Simulation summary

PBE+D2 run on 3R-MoS2 (R3m, rhombohedral), -2% biaxial strain in the (0001) plane finished: mean high-frequency relative permittivity = 12.79; vs lab value: unstrained MoS2 (2H, P63/mmc): electronic permittivity 6.25 (along c, infrared reflectivity)
PBEsol run on WHf3O8 (Cmmm, orthorhombic) finished: ρ = 9.691 g/cc, average nearest-neighbor distance = 2.034 angstrom, lattice parameter a = 6.761 angstrom, length of lattice vector b = 6.840 angstrom, unit-cell edge length c = 6.279 angstrom, average Hf-site bond length (6 nearest neighbors) = 2.078 angstrom
LDA+U run on CoNiF4 (Cmmm), +3.6% biaxial strain in the (001) plane, other dimensions held finished: magnetic moment = 0.2 μ_B/atom
PBE run on rock-salt TaC (Fm-3m, cubic) finished: elastic modulus C44 = 176.2 GPa, Poisson's ratio (Hill) = 0.228, polycrystalline P-wave velocity = 6.545 km s⁻¹, speed of sound (shear waves, polycrystal) = 3.883 km s⁻¹, ΘD (elastic) = 572.3 K; vs lab value: C44 153 GPa (B1, single crystal, ultrasonics), Poisson's ratio 0.24 (face centered cubic), Debye temperature 616 K (calorimetric, per gram-atom basis, average or preferred value, low-temperature heat capacity)
PET-OMat-S (machine-learned potential) run on TiNb3CN3 (P4/mmm, tetragonal), +2% biaxial strain in the (001) plane finished: strain energy per atom = 15.58 meV per atom, mean biaxial stress (tension positive) = 10.88 GPa
PET-MAD-S 1.6 (machine-learned potential) run on zinc-blende SiC finished: E − E(P63mc, form 1) = -3.00 meV per atom
PBEsol run on L12 Au3Ag finished: formation energy per atom = -0.1 eV/atom
PBE run on TaSbO5 (Cmcm), at 4.5 GPa finished: lattice parameter a = 7.393 angstrom, length of lattice vector b = 8.987 angstrom, unit-cell edge length c = 7.429 angstrom, ρ = 5.150 g/cc, average nearest-neighbor distance = 1.884 angstrom, minimum first-shell distance around Sb = 1.858 angstrom
PBE run on PtIr2NiSi4 (Pm) finished: volume per atom = 14 A^3/atom
PET-OMAD-S (machine-learned potential) run on MoSSe, sheet, +3.6% uniaxial strain along a shortest lattice vector (remark: without LO-TO splitting) finished: top zone-centre optical mode = 426 cm-1
RPBE run on Ta2O5 (Cmmm, orthorhombic), +1.5% biaxial strain in the (001) plane finished: reciprocal of the direction-averaged inverse hole effective mass = 2.177 m_e
MACE-MPA-0 (machine-learned potential) run on ordered Mg0.75Hg0.25O (Cmmm, orthorhombic) finished: formation energy per atom = -2.1 eV/atom
PBE run on ordered Si1.5Ge1.5N4 (C2, monoclinic) finished: volume per atom = 11 A^3/atom
GFN1-xTB (tight binding) run on hexagonal-diamond Ge (P63/mmc), -2.25% uniaxial strain along [11-20], other dimensions held finished: lowest Γ-point phonon frequency excluding acoustic modes (imaginary reported as negative) = 46.24 cm-1
MACE-MPA-0+D3(BJ) (machine-learned potential) run on ordered MgGa0.5Al1.5O4 (Cm, monoclinic), +2.4% uniaxial strain along [010] finished: volume per atom = 10 A^3/atom
PET-MAD-S 1.6 (machine-learned potential) run on ordered Ga0.75Al0.25P0.75Sb0.25 (Amm2, orthorhombic) finished: ΘD (elastic) = 364.5 K
PBEsol run on MgPbBi2 (P4/mmm, tetragonal) finished: ρ = 9.560 g/cc, average nearest-neighbor distance = 3.266 angstrom, lattice parameter a = 4.024 angstrom, unit-cell edge length c = 6.968 angstrom, average Mg-site bond length (14 nearest neighbors) = 3.512 angstrom
LDA run on ReSTe (P6_3mc, hexagonal) finished: average DOS within approximately ±0.2 eV of the Fermi level = 0.767 states/eV per atom, isotropic shear modulus μ (Hill approximation) = 37.62 GPa, VRH-averaged elastic modulus E = 95.74 GPa, elastic modulus C11 = 165.6 GPa, elastic modulus C12 = 45.41 GPa, elastic modulus C13 = 41.16 GPa
PBEsol run on InBAsSb (Pmm2, orthorhombic) finished: average DOS within approximately ±0.2 eV of the Fermi level = 0.474 states/eV per atom, mean Fermi velocity ⟨vF⟩ = 6.707 10⁵ m/s
PBE+D3(BJ) run on ordered AlTe0.5Se0.5, atomically thin sheet (remark: doubtful) finished: electron affinity = 3.6 eV
PBE run on ordered CdSe0.2Te0.8 (I-4, tetragonal) finished: reciprocal of the direction-averaged inverse hole effective mass = 0.140 m_e
B3LYP run on zinc-blende AlP (F-43m), -1.6% uniaxial strain along [110] finished: calculated band gap = 2.8 eV; vs lab value: unstrained AlP (F-43m): band gap 2.45 eV (300 K, indirect absorption edge)
HSE06 run on Li3As (P6/mmm, hexagonal) finished: calculated band gap = 1.5 eV
LDA run on MnZnTe2 (R3m), on the lattice of CoZnTe2 finished: average DOS within approximately ±0.2 eV of the Fermi level = 0.582 states/eV per atom, mean Fermi velocity ⟨vF⟩ = 2.579 10⁵ m/s, electron spin polarization in an energy window around EF = -52.94 %, maximum spin magnetic moment on a single atom = 4.058 Bohr magnetons
LAK run on ordered Hg0.5Zn0.5I2, atomically thin sheet finished: calculated minimum direct energy gap = 1.596 eV
PBE run on ordered Hf1.5Zr1.5Al3C5 (P3m1, trigonal), +4.5% biaxial strain in the (11-20) plane finished: average DOS within approximately ±0.4 eV of the Fermi level = 0.101 states/eV per atom, strain energy per atom = 60.09 meV per atom, mean biaxial stress (tension positive) = 16.36 GPa
GW (G0W0 from PBE) run on rock-salt CdS finished: calculated minimum direct energy gap = 2.860 eV; vs lab value: CdS (wurtzite, P63mc): band gap 2.41 eV (300 K)
PBE run on Ti3VSi2Ge2 (Pmmm, orthorhombic), at 8 GPa finished: volume per atom = 14 A^3/atom
PBE run on zinc-blende InSb (F-43m) finished: formation energy per atom = -0.1 eV/atom; vs lab value: formation enthalpy -30.5 kJ/mol (zincblende, 300 K)
r²SCAN run on HfGeN2 (P4/mmm, tetragonal) (remark: doubtful: it includes the strain energy of another functional's geometry) finished: formation energy per atom = -0.6 eV/atom
PBEsol run on TaW (Imma) (remark: doubtful: it includes the strain energy of another functional's geometry) finished: formation energy per atom = -0.1 eV/atom
MACE-MPA-0 (machine-learned potential) run on SrRuO3 (I4/mcm) (remark: without LO-TO splitting) finished: top zone-centre optical mode = 594 cm-1